When Hf3ZrNb2N6 in P3m1 (+2.4% biaxial strain in the (0001) plane) is calculated with LDA, the density of states N(E) averaged over approximately E_F ± 0.4 eV is 0.394 states/eV per atom. When Ge3Si11 in Imm2 (at 6 gigapascals) is calculated with PBEsol, the cell volume per atom is 19.4 Å3/atom. Measurements on Ti (Im-3m) find a volume of 17.68 Å³/atom (298 K, diffraction). We ran PBE on body-centered cubic titanium and found that its cell volume per atom is 17.3 Å3/atom. We ran PBE on Hf2TiNb3N6 in P3m1 and found that its density of states N(E) averaged over approximately E_F ± 0.4 eV is 0.401 states/eV per atom. When ordered Al0.75In0.25N in P63mc is calculated with PBEsol, the cell length a is 6.418 Å, the cell parameter along the c axis is 5.191 Å, the density ρ is 4.516 g/cm^3, the mean nearest-neighbour (NN) spacing is 1.928 Å, the distance from indium to the closest atom in its first coordination shell is 2.116 Å and the maximum distance from In to its first-shell neighbors is 2.174 Å. We ran r2SCAN on In3ClBr2 in P-6m2 and found that its hole effective mass m_h* harmonically averaged over directions is 0.296 m0. We ran LDA on Pb2HgSe3 in Immm (remark: without LO-TO splitting) and found that its highest Γ-point phonon frequency is 145 cm-1. When ordered Ge0.5Si0.5O2 in C2 is calculated with PBE, the ⟨d⟩ from the Ge site to its 4 NNs is 1.756 Å.